First-principles data

At the DFT (PBEsol) level, Ni2InAs (Pmn21) shows a computed band gap of 0.0 eV.
According to r2SCAN meta-GGA, KLaHf2O6 (potassium lanthanum hafnium oxide) (Fm-3m) (remark: doubtful) has a hole mass (harmonic mean over directions) of 1.392 m_e.
According to DFT-LDA, AlN (aluminum nitride) has a volume of 10 Å³ per atom. When it is measured, the volume is 10.43 Å³/atom (diffraction).
According to HSE06 hybrid DFT, KLaZrTiO6 (P2/m) has a computed band gap of 3.6 eV.
According to DFT (PBEsol), a sheet of MoS2 (+1.6% uniaxial strain in its plane, at right angles to a shortest lattice vector, other dimensions held) has a lowest optical phonon at the zone centre (negative if imaginary) of 282.8 cm⁻¹.
According to DFT (PBEsol), HfWO5 (C2/m) (Cm order with 86% unlike pairs) has a volume of 14 Å³ per atom.
At the GW (G₀W₀@LDA) level, Mg2AsCl (P3m1) (-1.2% biaxial strain in the (0001) plane) shows a computed band gap of 1.9 eV.
At the DFT (PBEsol) level, ZrMoCN (P-3m1) (+1.5% biaxial strain in the (0001) plane) shows a strain normal to the (0001) plane of -1.215 %.
According to DFT (PBE), HfSnO4 (hafnium tin oxide) (P-4m2) (external pressure of 3 GPa) (remark: without LO-TO splitting) has a top optical phonon of 678 cm⁻¹.
At the r2SCAN meta-GGA level, Ti3Mo3Al2C4 (P-3m1) shows an energy of formation of -0.6 eV per atom.
At the DFT (PBEsol) level, wurtzite GaAs (P63mc) (-0.8% uniaxial strain along [1-100]) (remark: without LO-TO splitting) shows a top optical phonon of 270 cm⁻¹. In experiments on GaAs (P63mc), the highest zone-centre phonon is 267 cm⁻¹ (nanostructure, Raman scattering at room temperature).
At the rev-vdW-DF2 level, anatase TiO2 (I4_1/amd) shows a lowest optical phonon at the zone centre (negative if imaginary) of 127.3 cm⁻¹.
At the r2SCAN meta-GGA level, a 2D form of Fe2SbPSe6 shows a net moment of 0.2 μB per atom.
At the DFT (PBEsol) level, ThAu2 intermetallic (P6/mmm) (external pressure of 6 GPa) (remark: without LO-TO splitting) shows a top optical phonon of 157 cm⁻¹.
At the r2SCAN meta-GGA level, rhombohedral Sb (R-3m) (-0.75% biaxial strain in the (10-10) plane) (remark: doubtful: the k-mesh, or the interpolation on it, may be too coarse) shows a density of states within about 0.2 eV of the Fermi level of 0.075 states/eV per atom.
At the DFT (PBEsol) level, HfWO4 (hafnium tungsten oxide) (P4/mmm) (ε_biax = +1% in the (110) plane) shows a density of states within about 0.2 eV of the Fermi level of 0.731 states/eV per atom, an energy relative to the unstrained cell of 3.508 meV/atom and a mean in-plane stress, positive in tension of 5.531 GPa.
According to DFT (PBEsol), ScBN2 (R3m) has a volume of 10 Å³ per atom.
At the PET-OMat-S (machine-learned potential) level, TaTi2PdSi4 (tantalum titanium palladium silicide) (Pmmm) shows an energy of formation of -0.4 eV per atom.
According to HSEsol, MnS (manganese sulfide) (P6_3/mmc) (-3.6% [0001] uniaxial strain) has a net moment of 0.0 μB per atom.
According to SevenNet-0 (machine-learned potential), double perovskite Cs2AgAsCl6 (Fm-3m) has a volume of 30 Å³ per atom.
According to r2SCAN+D3(BJ), Cu2CdSnO4 (I4mm) (at 10 GPa) has a volume of 11 Å³ per atom.
At the DFT (PBE) level, B1 NdS (ε_biax = -1% in the (001) plane) shows a computed band gap of 0.0 eV. When unstrained NdS (NaCl type, Fm-3m) is measured, the band gap is 0 eV (a metal, no gap).
At the r2SCAN meta-GGA level, orthorhombic tridymite (SiO2) (C222_1) shows a mean electron mass of 0.55 electron masses. As measured, SiO2 (amorphous) has an electron mass of 0.5 m_e (film, tunnelling effective mass, thermally grown thin oxide, Fowler-Nordheim tunnelling).
At the SevenNet-0 (machine-learned potential) level, olivine Mg2SiO4 (-0.8% [100] uniaxial strain) shows a volume of 11 Å³ per atom. Experimentally, unstrained Mg2SiO4 (Pnma) has a volume of 10.34 Å³/atom (diffraction).
At the GLLB-SC level, NbS2Cl2 (C2/m) (-2.4% strain along [100], no Poisson relaxation) shows a mean electron mass of 2.35 electron masses.
According to LAK, Hf4ZrCN4 (R3m) (remark: doubtful: it includes the strain energy of another functional's geometry) has an energy of formation of -1.7 eV per atom.
At the DFT (PBE) level, Sc2InGa2N5 (scandium indium gallium nitride) (R-3m) (ε_biax = +1.5% in the (0001) plane) shows a volume of 11 Å³ per atom.
According to HSE03, HfTiNi2Sn2 intermetallic (Pmn2_1) (ε_biax = +3% in the (100) plane) has a computed band gap of 0.2 eV.
According to r2SCAN meta-GGA, Mg3CdZn2Se6 (magnesium cadmium zinc selenide) (P3m1) (at the lattice parameters of Mg3CdZn2S6) has a hole mass (harmonic mean over directions) of 0.509 m_e.
According to DFT-LDA, Li3Bi intermetallic (Fm-3m) (external pressure of 2 GPa) has a computed band gap of 0.4 eV. As measured, Li3Bi (Fm-3m) at ambient pressure has a band gap of 0.7 eV (thermal gap).
According to DFT-LDA, Sr2BiTaO6 (strontium bismuth tantalum oxide) (Pmm2) (at the lattice parameters of Ca2BiTaO6) (remark: doubtful) has a hole mass (harmonic mean over directions) of 1.139 m_e.
At the DFT (PBEsol) level, In2GeSiO7 (Cm) (ε_biax = +1.2% in the (001) plane) shows a lattice constant a of 6.680 Å, a lattice constant b of 8.875 Å, a lattice constant c of 4.800 Å, a density of 5.291 g/cm³, a mean distance to the nearest neighbour of 1.766 Å and a shortest distance from In to its first shell of neighbours of 2.105 Å.